We ran DFT (PBEsol) on Ru2Ni4AlGe5 (I4/mmm) and found that its transverse speed of sound in a polycrystal is 2.398 km/s and its elastic Debye temperature is 345.5 K. We ran SG4 on InB4N5 (I-4m2) (remark: doubtful) and found that its hole mass (harmonic mean over directions) is 0.913 m_e. When GaAl2N3 (Imm2) (biaxially strained by +2% in the (001) plane) is calculated with GLLB-SC, the computed band gap is 4.93 eV. Measurements on GaAl2N3 (alloy, P63mc) find a band gap of 4.87 eV (film, optical transmittance and reflectance). We ran DFT (PBEsol) on La2P (Pnnm) and found that its bulk modulus is 36 GPa. When CaO2 (Immm) (P = 5 GPa) is calculated with PET-OMat-S (machine-learned potential), the volume is 12.5 Å³/atom. When KTlS (P21/m) is calculated with revPBE0, the volume is 34.1 Å³/atom. We ran OFR2 on TaMoS3Te (P3m1) and found that its density of states within about 0.2 eV of the Fermi level is 0.359 states/eV per atom, its spin polarisation near the Fermi level is -25.14 % and its largest spin moment on one atom is 0.388 μB. When In2TeN (P4/mmm) is calculated with PET-OMAD-S (machine-learned potential) (remark: doubtful: the cell and its end members may not have kept one structure), the energy of mixing from InTe and InN in the Fm-3m structure is 794.2 meV/atom. We ran HSE06 hybrid DFT on SrAu2PdGe (Imm2) and found that its formation energy is -0.58 eV/atom. When In2AlN3 (P-3m1) (biaxially strained by -0.8% in the (0001) plane) is calculated with r2SCAN meta-GGA, the computed smallest direct gap is 1.715 eV. We ran GAM on Fe2Co3Pt (P4mm) and found that its computed band gap is 0.00 eV. When Be4Si3CN8 (C2) (-1.2% uniaxial deformation along [001]) is calculated with r2SCAN meta-GGA, the computed band gap is 4.01 eV. When Al2SiGeTe6 (Cm) is calculated with optB86b-vdW, the hole mass (harmonic mean over directions) is 0.360 m_e. When Zn3PdAg (C2/c) (P = 7.5 GPa) is calculated with PET-OMAD-S (machine-learned potential), the lowest optical phonon at the zone centre (negative if imaginary) is 58.50 cm⁻¹. When CoTeI (Pmmn) (at 1 GPa) is calculated with DFT-LDA, the volume is 24.2 Å³/atom. We ran DFT (PBEsol) on SrAu3Ag2 (P6/mmm) and found that its volume is 20.6 Å³/atom. When Se (Cmme) is calculated with r²SCAN+D3(BJ), the lowest optical phonon at the zone centre (negative if imaginary) is 41.02 cm⁻¹. When BeZnI3Br (P1) is calculated with rVV10, the lattice constant a is 5.873 Å, the lattice constant b is 6.314 Å, the lattice constant c is 6.972 Å, the density is 4.322 g/cm³ and the mean distance to the nearest neighbour is 2.387 Å. We ran r²SCAN+rVV10 on Mg3STe2 (Imm2) and found that its volume is 29.3 Å³/atom. When Zn3Al (P-6m2) is calculated with DFT (PBEsol), the volume is 14.9 Å³/atom. We ran PET-OMat-S (machine-learned potential) on YVB4 (P6/mmm) and found that its volume is 9.7 Å³/atom. When Zn2Ge (Fm-3m) is calculated with r2SCAN meta-GGA, the volume is 17.6 Å³/atom. When Ga2AlN2P (Imm2) (+1.5% equibiaxial strain in (100), other strain components zero) is calculated with HSE06 hybrid DFT, the computed smallest direct gap is 0.973 eV, the energy relative to the unstrained cell is 6.973 meV/atom and the mean in-plane stress, positive in tension is 5.363 GPa. When Ru3Ni (P-6m2) is calculated with PET-OMat-S (machine-learned potential), the formation energy is 0.07 eV/atom. When Na2HgSiS3Te (Cm) is calculated with MACE-MPA-0 (machine-learned potential), the lowest optical phonon at the zone centre (negative if imaginary) is 18.03 cm⁻¹. When LiSr2AgO4 (P4/mmm) (+1.5% uniaxial deformation along [001]) is calculated with HSEsol (remark: without LO-TO splitting), the highest zone-center phonon frequency is 626 cm-1. We ran vdW-DF3-opt2 on RhAlCl6 (C2) (remark: doubtful) and found that its mean electron effective mass is 3.49 m_e. When NbVMo2 (Fm-3m) is calculated with PBEsol+DMFT, the largest lasting moment of a d shell in the paramagnet is 0.113 μB, the largest instantaneous moment of a d shell is 1.837 μB and the mass enhancement of the quasiparticles is 1.132. When zinc-blende MgSe (biaxially strained by -2.25% in the (110) plane) is calculated with PET-MAD-S 1.6 (machine-learned potential), the energy relative to the unstrained cell is 6.901 meV/atom and the mean in-plane stress, positive in tension is -1.794 GPa. When Mg3BN3 (P63/m) (at 9 GPa) is calculated with PET-OMAD-S (machine-learned potential), the volume is 9.5 Å³/atom. In experiments on Mg3BN3 (P63/mmc) at ambient pressure, the volume is 12.46 Å³/atom (diffraction). We ran SevenNet-l3i5 (machine-learned potential) on CoMo3 (Immm) and found that its volume is 14.7 Å³/atom. When LiBiW2O8 (I-4) is calculated with SCAN, the computed smallest direct gap is 3.784 eV.